Compound	Space group	System	Functional	Remark	Result	experiment
KBiCrO3	Imm2	-	DFT-PBEsol	-	calculated electronic band gap 0.0 eV	-
rhodium	-	-	GFN1-xTB (tight binding)	-	arithmetic mean of the Voigt and Reuss shear moduli 83.96 GPa; modulus of elasticity (Hill average) 219.9 GPa; elastic tensor component C11 296.6 GPa; elastic tensor component C12 140.0 GPa; elastic tensor component C44 87.93 GPa	shear modulus 147 GPa (fcc, 298 K, annealed), Young's modulus 379 GPa (fcc, 293 K), C11 413 GPa (single crystal), C12 194 GPa (single crystal), C44 184.1 GPa (single crystal, 300 K)
Hf2ZrC3	I4/mmm	-	DFT-PBE	doubtful: it includes the strain energy of another functional's geometry	formation energy per atom -1.0 eV per atom	-
In1 K1 P2 S7	C2	biaxially strained by +3% in the (010) plane	DFT-r2SCAN	-	hole effective mass (harmonic mean over directions) 1.240 m_e; strain-induced change in total energy 5.527 meV atom⁻¹; average in-plane stress (tensile positive) 0.908 GPa	-
Ge11 Si1	Cm	biaxially strained by -0.5% in the (010) plane	Tersoff (force field)	-	strain-induced change in total energy 0.604 meV atom⁻¹; average in-plane stress (tensile positive) -0.894 GPa	-
iron distannide	P4/mmm	-	DFT-r2SCAN	-	calculated electronic band gap 0.0 eV	-
Ge1 O3 Sn1	C2/m	+1.5% (001) biaxial strain, out-of-plane dimension fixed	PBE0@PBE	-	calculated electronic band gap 2.0 eV	-
CaF2-type platinum dialuminide	-	-	DFT-PBE	-	elastic tensor component C44 44.61 GPa; ħω_p (directional average) 7.877 eV; ρ_0λ averaged over transport directions 8.361 10⁻¹⁶ Ω m²; Poisson's ratio (Voigt–Reuss–Hill average) 0.363; longitudinal sound velocity v_l (polycrystalline) 4.809 km/s; shear sound speed (polycrystalline) 2.228 km/s	-
tetragonal germanium dioxide	-	biaxially strained by +1% in the (001) plane	rigid-ion Morse (force field)	-	average volume per atom 10 Å³ per atom	unstrained GeO2 (P42/mnm): volume 9.26 Å³/atom (diffraction)
Fe3 Ge8 Mn1	C222	-2% uniaxial strain parallel to [010]	PET-OMat-S (machine-learned potential)	-	strain-induced change in total energy 3.883 meV atom⁻¹; tension-positive uniaxial stress -4.304 GPa	-
Co6 Si3 Sn3 Ti1	P3m1	-	PET-OMat-S (machine-learned potential)	without LO-TO splitting	maximum zone-center phonon frequency (no LO-TO splitting) 381 cm-1	-
Ge1 O4 Si1	P2_1/c	+2% uniaxial strain parallel to [001]	DFT-PBEsol	-	effective mass of electrons 0.34 m_e	-
Mg1 O2 Zn1	P3m1	-	GW (G₀W₀@PBE)	-	calculated minimum vertical band gap 3.417 eV	Mg1 O2 Zn1 (alloy, P63mc): band gap 4.5 eV (film)
Co6 Ge5 Si1 Zr1	P-6m2	+0.5% uniaxial strain parallel to [1-100]	DFT-PBEsol	-	D(E) averaged from about 0.4 eV below to about 0.4 eV above E_F 0.716 states/eV per atom; strain-induced change in total energy 0.242 meV atom⁻¹; tension-positive uniaxial stress 1.419 GPa	-
nickel monoaluminide	R-3m	-1.6% uniaxial strain parallel to [1-100]	DFT-PBEsol	-	lattice parameter c 11.60 Å; ρ 5.863 g/cc; ⟨d_NN⟩ 2.478 Å; smallest first-neighbour distance of aluminum 2.478 Å; maximum first-shell Al–neighbour separation r_max 2.727 Å; average lateral strain 0.555 %	unstrained NiAl (Pm-3m): density 5.86 g/cm³
Co6 Mo1 W1	P-6m2	+1% uniaxial strain parallel to [11-20]	EAM (force field)	-	strain-induced change in total energy -40.85 meV atom⁻¹; tension-positive uniaxial stress -10.83 GPa	-